Li4UO5 [I4/m] | r2SCAN meta-GGA | lowest optical phonon at the zone centre (negative if imaginary) 182.0 cm⁻¹ | mean electronic relative permittivity 3.966 | long-wavelength refractive index (mean over directions) 1.992 | birefringence (extraordinary less ordinary index) 0.061
CdCaPH [P63mc] | SevenNet-l3i5 (machine-learned potential) (remark: without LO-TO splitting) | top optical phonon 1316 cm-1
Zn5MgS6 [P3m1] | DFT (PBEsol) | lowest optical phonon at the zone centre (negative if imaginary) 36.30 cm⁻¹ | mean electronic relative permittivity 5.704 | long-wavelength refractive index (mean over directions) 2.388 | birefringence (extraordinary less ordinary index) -0.016
Ca2SiTe4 [Cmmm] | r2SCAN meta-GGA | calculated band gap 0.00 eV
Co5Pd3 [Pmm2] | PBEsol+DMFT | largest lasting moment of a d shell in the paramagnet 1.556 μB | largest instantaneous moment of a d shell 1.858 μB | mass enhancement of the quasiparticles 3.522
GaPt6Ge [I-42m], ε_biax = +1.6% in the (001) plane, all other strains zero | PBEsol+SOC | density of states within about 0.2 eV of the Fermi level 0.590 states/eV per atom
Al6TeO12 [R-3] | DFT (PBEsol) | hole mass (harmonic mean over directions) 1.101 m_e
Bi2TmO4Cl [P4/mmm] | r2SCAN meta-GGA | net moment 0.25 μB/atom
MnSrTeO6 [P312] | r2SCAN meta-GGA | elastic constant C33 126.1 GPa | elastic constant C44 44.91 GPa | largest spin moment on one atom 2.636 μB | Poisson's ratio (Hill average) 0.290 | longitudinal speed of sound in a polycrystal 6.011 km/s | transverse speed of sound in a polycrystal 3.269 km/s
Al2Pt2LaLi [P-3m1] | PET-MAD-S 1.6 (machine-learned potential) | bulk modulus 82 GPa
YVO4 [I41/amd], +2% biaxial strain in the (100) plane, other dimensions held | HSE06 hybrid DFT (remark: doubtful: two programs disagree under PBEsol) | energy relative to the unstrained cell 10.91 meV/atom
Sn4ZrS4Se6 [P3m1] | rev-vdW-DF2 | onset of strong absorption (10 per μm) 1.536 eV | reflectance at 589 nm 38.67 % | refractive index at 589 nm 3.743 | extinction coefficient at 589 nm 1.385 | refractive index at 193 nm 1.277 | extinction coefficient at 193 nm 2.400
PdAu2In [P3m1], -2.25% uniaxial strain along [11-20] | WC | volume 17.8 Å³/atom
Cu5Rh [P2/m] | MACE-MPA-0 (machine-learned potential) | bulk modulus 148 GPa
Ca4Cd2As2BiSb [Cm] | DFT (PBEsol) | volume 27.3 Å³/atom
tetradymite (Bi2Te2S), under +6.75% shear between [1-100] and [0001] | BEEF-vdW | calculated band gap 0.54 eV; vs lab value: unstrained Bi2Te2S (R-3m): band gap 0.22 eV (polycrystal, from the Seebeck coefficient against temperature)
TaNb2MoC4 [Cm] | PET-OMat-S (machine-learned potential) | lowest optical phonon at the zone centre (negative if imaginary) 58.25 cm⁻¹
Ta2CrWN2 [P21/m] | SevenNet-0 (machine-learned potential) | lowest optical phonon at the zone centre (negative if imaginary) 64.59 cm⁻¹
Mg5CaAs4 [P-3m1], biaxially strained by +1% in the (0001) plane | r2SCAN meta-GGA | hole mass (harmonic mean over directions) 0.262 m_e | energy relative to the unstrained cell 1.852 meV/atom | mean in-plane stress, positive in tension 1.341 GPa
NiPt4Fe5 [P4/mmm], under uniaxial strain of +1.5% in the [001] direction | r2SCAN meta-GGA | density of states within about 0.2 eV of the Fermi level 0.643 states/eV per atom | spin polarisation near the Fermi level -56.58 % | largest spin moment on one atom 3.264 μB | uniaxial stress, positive in tension 3.172 GPa
InFe6Si [R-3m], ferromagnetic configuration | DFT-LDA | energy of formation -0.10 eV/atom
FeMnNb [Imma], under uniaxial strain of +2% in the [100] direction | PET-OMat-S (machine-learned potential) | energy relative to the unstrained cell 1.973 meV/atom | uniaxial stress, positive in tension 2.306 GPa
YSc2AlN4 [C2/m], +1% biaxial strain in the (010) plane | SCAN | mean electron mass 0.33 m_e
Al2InLaO6 [R32] | r2SCAN meta-GGA | volume 10.5 Å³/atom
Ta3NbW2Co2 [Pmm2] | DFT (PBEsol) | density of states within about 0.2 eV of the Fermi level 0.918 states/eV per atom
BiTi [P63/mmc], P63/mmc before relaxation | optB88-vdW (remark: doubtful: it includes the strain energy of another functional's geometry) | energy relative to the CsCl type structure -147.4 meV/atom
ZnPt4Zr2Mg [R-3m], ordered R-3m structure with 100% unlike-atom pairs | HSE06 hybrid DFT | density of states within about 0.4 eV of the Fermi level 0.430 states/eV per atom
Ag5Ti2 [I4/mmm], under uniaxial strain of -1.5% in the [100] direction | DFT (PBEsol) | density of states within about 0.2 eV of the Fermi level 0.441 states/eV per atom | energy relative to the unstrained cell 1.537 meV/atom | uniaxial stress, positive in tension -1.847 GPa
Al2LuLaO6 [P-3m1] | HSE06 hybrid DFT | onset of strong absorption (10 per μm) 6.155 eV | reflectance at 589 nm 10.22 % | refractive index at 589 nm 1.940 | extinction coefficient at 589 nm 0.000 | refractive index at 193 nm 2.401 | extinction coefficient at 193 nm 0.219
Sc6SeTe8 [P3m1] | rev-vdW-DF2 (remark: doubtful: the gap is so narrow that the bands may be inverted) | hole mass (harmonic mean over directions) 0.238 m_e
Hg2Cd3Se4Te [Imm2], +2% biaxial strain in the (100) plane | HSE12 | calculated band gap 0.76 eV
Y2GeC [P63/mmc] | r2SCAN meta-GGA | density 5.210 g/cm³ | mean distance to the nearest neighbour 2.649 Å | lattice constant a 3.602 Å | lattice constant c 14.89 Å | mean distance from the Ge site to its 12 nearest neighbours 3.377 Å